formula	space group	system	functional	remark	calculated band gap [eV]	experimental value
Li3Pr2B3O9	No. 14	-	r2SCAN	4f levels left out	5.25	-
MoPbBa2O6	No. 36	-	HSE06	-	2.91	-
CrVO4-type thallic phosphate	-	start: r²SCAN	GW (G₀W₀@r²SCAN)	-	3.23	-
GeSbO7As	No. 2	-	r²SCAN+rVV10	-	3.12	-
PbMgF6	R-3	-	HSE06	-	5.44	-
AgHoO2	No. 166	-	HSE06	4f levels left out	3.71	-
SrNa2O2	No. 164	-	r²SCAN+rVV10	-	3.39	-
TiTl2O3	No. 2	-	HSEsol	-	2.24	-
RuCr3O6	No. 5	-	HSE06	-	2.04	-
W3ZrScC5	No. 156	-	r2SCAN	-	0.00	-
W2LaSbO9	No. 15	-	HSE06	-	4.90	-
BeZn4Ca15O20	No. 1	-	r²SCANh	-	4.45	-
Ir3KO6	No. 63	-	r2SCAN	-	0.00	-
europous fluoride (EuF2)	No. 225	-	HSE06	-	2.45	-
ZrAl8C7	R-3m	-	HSE06	-	0.42	-
Hf3B5Bi	No. 187	-	PBEsol	-	0.00	-
TiMg6O8	No. 225	-	HSE06	-	5.55	-
monoclinic digallium trisulfide	-	-	r²SCAN+rVV10	-	2.34	band gap 2.8 eV
SrFe7Sc15InS32	Cm	-	HSE06	-	1.71	-
SiS2	C2/c	-	DD-r²SCANH	-	5.01	-
CoEr3I3	No. 11	-	HSE06	4f levels left out	0.00	-
ordered W0.5Mo0.5SeS	No. 187	-	HSE06	-	1.25	W0.5Mo0.5SeS (alloy, P63/mmc): optical gap 1.74 eV (nanostructure, UV-Vis absorbance)
inverse spinel CuFe2O4	Imma	-	HSE06	-	2.54	-
SrPtO3	Pnma	-	HSE06 with spin-orbit coupling	-	1.60	-
SnSrSe2	No. 12	-	HSE06	-	1.33	-
Cs2GeO3	Cmcm	-	HSE06	-	4.55	-
In4Se3S3	I41md	-	HSE06	-	1.62	-
Ru2Mg7O9	No. 162	-	HSE06	-	2.88	-
KGa5Ge3Si12Se4	P-3m1	-	HSE06	-	0.91	-
CdSb2O6	No. 150	-	HSE06	-	2.88	CdSb2O6 (P-31m): band gap 3.48 eV (powder, diffuse reflectance)
SnMgCuNaS4	No. 82	-	HSE06+D3	-	2.17	-
PaCuY2O6	No. 166	-	r2SCAN	-	2.12	-